Simulation summary

* TiWTaC3 [P3m1], (11-20) surface, 9.2 Å thick film: DFT-PBEsol mean density of states in a window of roughly ±0.2 eV centred on E_F 0.388 states/eV per atom
* Al3GaO6 [Pm]: PW91 (remark: doubtful: it includes the strain energy of another functional's geometry) enthalpy of mixing ΔH_mix from the R3m end members Al2O3 and Ga2O3 -22.77 meV per atom
* TaRu2Al [P4/mmm], (110) surface, 6.6 Å thick film: DFT-PBEsol (remark: doubtful: it includes the strain energy of another functional's geometry) surface energy 2.79 J m-2
* CdZnSe2 [P3m1]: HSE06@PBE calculated E_g (direct) 1.640 eV [experiment: CdZnSe2 (alloy, F-43m): band gap = 2.1 eV (experimental value quoted from Adachi's 2009 compilation)]